Calculations on As substituting for S in PtSTe [P3m1] (1 in 9) with LDA yield a density of states within about 0.4 eV of the Fermi level of 0.276 states/eV per atom.

With r2SCAN, we obtain for the trigonal CdMnTe2 (11-20) surface [P3m1] (9.0 Å film) (remark: not the ground state) an ionization potential of 5.2 eV.

With MS2, we obtain for the tetragonal tin difluoride (001) surface (12.4 Å film) (remark: doubtful: it includes the strain energy of another functional's geometry) a surface energy of 0.1 J/m2.

Calculations on a neutral missing Ti atom (VTi) (site 1 of 2) in rhombohedral HfTi3N4 [R-3m] (32-atom cell) with r2SCAN yield a mean outward shift of the defect site's first shell of neighbours of 0.082 Å and a largest shift of a host atom of 0.107 Å.

Calculations on the L12 ScIr3 (111) surface (11.2 Å film) with PBEsol yield a density of states within about 0.2 eV of the Fermi level of 1.035 states/eV per atom.

With r2SCAN, we obtain for an Au dopant on a Co site (AuCo) in monoclinic HfCoNiSi2 [C2/m] (1 in 6) (remark: doubtful) a net spin moment of the cell of 5.47 μB.

With PET-OMAD-S (machine-learned potential), we obtain for orthorhombic Cd4ZnS3Se2 [Imm2] a bulk modulus of 58 GPa.

Calculations on a neutral missing Mo atom (VMo) in hexagonal WMoS4 [P-6m2] (24-atom cell) with B3LYP (remark: doubtful: the moment doesn't fit the electron count, so bands are partly filled on this k-mesh) yield a net spin moment of the cell of 1.5 μB and a largest spin moment on one atom of 0.179 μB.

With PBEsol, we obtain for a neutral Al vacancy (next to 8 Al and 4 Rh) in Rh2Al5 [P63/mmc] (28-atom cell) a mean outward shift of the defect site's first shell of neighbours of -0.046 Å and a largest shift of a host atom of 0.129 Å.

With r2SCAN, we obtain for a Bi dopant on a Ge site (BiGe) in tetragonal magnesium germanium diphosphide [I-42d] (1 in 8) a substitution energy of 1.8 eV.

Calculations on neutral antisite Br on the I sublattice (BrI) in hexagonal LaIBr [P-6m2] (24-atom cell) with PBE+D3(BJ) yield a mean outward shift of the defect site's first shell of neighbours of -0.036 Å and a largest shift of a host atom of 0.037 Å.

With r2SCAN, we obtain for K substituting for La (site 1 of 2) in LaY [P3m1] (4.17% K) a density of states within about 0.4 eV of the Fermi level of 1.438 states/eV per atom.

Calculations on the tetragonal HfZr2N3 (001) surface [I4/mmm] (6.9 Å film) with LDA (remark: doubtful: it includes the strain energy of another functional's geometry) yield a surface energy of 1.9 J/m2.

Calculations on the trigonal Pb3S2Se (10-10) surface [P-3m1] (11.0 Å film) with HSE03 yield an ionization potential of 5.1 eV.

With r2SCAN, we obtain for the tetragonal PdIn2 (010) surface [I4/mmm] (7.3 Å film) (remark: doubtful) a density of states within about 0.2 eV of the Fermi level of 0.318 states/eV per atom.

Calculations on a neutral missing Rh atom (VRh) in tetragonal RuRhAl [I4mm] (27-atom cell) with PBE yield a density of states within about 0.4 eV of the Fermi level of 1.183 states/eV per atom.

With PBE+rVV10L, we obtain for TiSn3S4Te3Se [Cm] a density of states within about 0.4 eV of the Fermi level of 0.323 states/eV per atom.

Calculations on the orthorhombic MgZn2SeTe2 (010) surface [Imm2] (6.4 Å film) with PBEsol yield an ionization potential of 5.2 eV.

Calculations on a neutral missing Ba atom (VBa) in cubic Ba2ZrTiO6 [Fm-3m] (40-atom cell) with HSE06 (remark: doubtful: the moment doesn't fit the electron count, so bands are partly filled on this k-mesh) yield a calculated widest gap near the Fermi level of 3.833 eV, a calculated gap between filled and empty levels of 0.000 eV, a net spin moment of the cell of 1 μB and a largest spin moment on one atom of 0.055 μB. Measurements on undoped Ba2ZrTiO6 (alloy, Pm-3m) find a band gap of 3.3 eV (diffuse reflectance).

Calculations on a neutral Sr vacancy in Li2SrHfGe2 [P-62m] (36-atom cell) with r2SCAN (remark: doubtful: the moment doesn't fit the electron count, so bands are partly filled on this k-mesh) yield a calculated gap between filled and empty levels of 0.000 eV.

With WC, we obtain for the rock-salt vanadium(IV) carbide (001) surface (4.1 Å film) a work function of 4.0 eV. Experiment gives VC (Fm-3m) a work function of 3.85 eV (298 K).

With LDA, we obtain for the (110) surface plane of galena (lead monosulfide) (10.4 Å film) a surface energy of 0.6 J/m2.

Calculations on tetragonal K4I2BrCl [I4/mmm] with PET-OMat-S (machine-learned potential) yield a volume of 36 Å³/atom.

With PBE+D3, we obtain for the 1H-CaAlSi (11-20) surface [P-6m2] (4.2 Å film) a density of states within about 0.2 eV of the Fermi level of 1.023 states/eV per atom.